Computed values

When Dy2Tl (space group P6_3/mmc, No. 194) is calculated with DFT (PBE) (remark: 4f moments left out), the largest atomic magnetic moment is 0.17 μ_B, the saturation magnetization is 0.07 T, the Fermi-level spin polarization magnitude is 38 % and the energy change from FM to the most stable non-FM ordering is 4 meV per magnetic atom.

We ran hybrid DFT (HSE06) on Ba3AsAt3 (space group Pmmm, No. 47) and found that its computed direct gap E_g^dir is 1.80 eV.

When CuSeCN (space group P63mc) is calculated with hybrid DFT (HSE06), the computed direct gap E_g^dir is 3.12 eV.

We ran r2SCAN+U on CsMnVO4 (space group I-4, No. 82) and found that its mean atomic volume is 21 A^3/atom.

We ran hybrid DFT (HSE06) on KInSn2 (space group Cmcm, No. 63) and found that its computed bandgap energy is 0.0 eV.

When Ru2Ge (space group Pnma, No. 62) is calculated with r2SCAN+rVV10, the modulus of elasticity in shear is 101 GPa and the Young's modulus of elasticity is 269 GPa.

In the lab, InSe (R3m) shows an electronic permittivity of 7.4 (in the basal plane). We ran DFT (r2SCAN) on 3R-indium monoselenide and found that its r2SCAN-calculated ε_inf is 7.23.

We ran r2SCAN+rVV10 on Ga2AlTe3 (space group C2/m, No. 12) and found that its E_compound − E_competing phases is -6 meV/atom.

When lithium digermanate (space group Ccc2, No. 37) is calculated with hybrid DFT (HSE06), the computed bandgap energy is 5.4 eV.

We ran DFT (PBE) on Cs6BiSb (space group P-6) and found that its mean atomic volume is 69 A^3/atom.

When RbNbBr6 (space group F-43m) is calculated with HSEsol, the formation enthalpy is -1.2 eV atom⁻¹.

When orthorhombic Y2TiO5 is calculated with r2SCANh, the mean atomic volume is 13 A^3/atom.

When CuAu2RhO4 (space group R-3m, No. 166) is calculated with DFT (r2SCAN), the magnetic moment is 0.0 μB/atom.

We ran DFT (PBE) on Sr2B6O11 (space group P1) and found that its magnetic moment is 0.0 μB/atom.

When Cs2CdPdCl6 (space group Fm-3m, No. 225) is calculated with r2SCAN+rVV10, the energy change from FM to the most stable non-FM ordering is -117 meV per magnetic atom.

We ran DFT (r2SCAN) on Li2Cd2Se3 (space group P-4m2, No. 115) (without spin polarization) and found that its modulus of elasticity in shear is 19 GPa and its Young's modulus of elasticity is 49 GPa.

When Os2BeB2 (space group Immm, No. 71) is calculated with DFT (r2SCAN), the formation enthalpy is -0.1 eV atom⁻¹.

When Li16Mn6SeO23 (space group Cm, No. 8) is calculated with r2SCAN+U (remark: the magnetic order is undecided), the largest atomic magnetic moment is 2.62 μ_B and the saturation magnetization is 0.51 T.

We ran r2SCAN+rVV10 on Ba2Eu2ON2 (space group I4/mmm) and found that its crystal density is 7.04 g/cm^3, its E_compound − E_competing phases is 406 meV/atom, its atomization energy per atom is 4.25 eV atom⁻¹ and its electronic density of states at the Fermi level N(E_F) is 0.62 per eV per atom.

Experiment gives SrFeO3 (Pm-3m) a density of 5.488 g/cm³ (perovskite, from unit-cell volume). When cubic perovskite strontium ferrate(IV) (space group Pm-3m, No. 221) is calculated with r2SCAN+U, the crystal density is 5.57 g/cm^3, the E_compound − E_competing phases is -21 meV/atom and the electronic density of states at the Fermi level N(E_F) is 0.11 per eV per atom.

Experiment gives CsCoF4 (I-4c2) a volume of 16.69 Å³/atom (diffraction). When CsCoF4 (space group Pmma, No. 51) is calculated with r2SCAN+U, the mean atomic volume is 16 A^3/atom.

Experiment gives BaF2 (fluorite, Fm-3m) a smallest direct gap of 11.0 eV (single crystal, Γ15-Γ1 interband transition, above exciton peak, reflection spectra). When cotunnite-type barium fluoride is calculated with DFT (PBE), the computed direct gap E_g^dir is 6.95 eV.

When Cd2TcO4 (space group Pbam, No. 55) is calculated with DFT (r2SCAN), the crystal density is 7.45 g/cm^3, the E_compound − E_competing phases is 4 meV/atom and the atomization energy per atom is 4.26 eV atom⁻¹.

We ran DFT (r2SCAN) on Ba2BiNbO6 (space group I4/m, No. 87) and found that its crystal density is 7.09 g/cm^3, its E_compound − E_competing phases is 23 meV/atom and its atomization energy per atom is 5.68 eV atom⁻¹.

We ran hybrid DFT (HSE06) on CaAl2P2 (space group R-3m) and found that its formation enthalpy is -0.9 eV atom⁻¹.

When Fe2SbO6 (space group P2_1, No. 4) is calculated with DFT (r2SCAN), the magnetic moment is 0.0 μB/atom.

Experiment gives Ca(ClO4)2 (Pbca) a formation enthalpy of -176.09 kcal/mol, or -0.69418 eV/atom (298 K). We ran DFT (r2SCAN) on calcium perchlorate (space group Fddd, No. 70) and found that its formation enthalpy is -0.6 eV atom⁻¹.

When MnPdF4 (space group I4_1md, No. 109) is calculated with r2SCAN+U, the computed bandgap energy is 1.6 eV.

We ran r2SCAN+U on Na4Cr3F12 (space group P42/n) (remark: the magnetic order is undecided) and found that its magnetic moment is 0.5 μB/atom.

We ran rev-vdW-DF2 on Pt2PI (space group P-4m2) and found that its crystal density is 10.11 g/cm^3.

Measurements on GdTiGe (I4/mmm) find a saturation moment per atom of 2.333 μB (polycrystal, 10 K, saturation magnetisation). We ran DFT (r2SCAN) on CeFeSi-type GdTiGe and found that its magnetic moment is 0.0 μB/atom.

We ran DFT (r2SCAN) on ScMnC2 (space group P6_3/mmc, No. 194) (without spin polarization) and found that its mean atomic volume is 10 A^3/atom.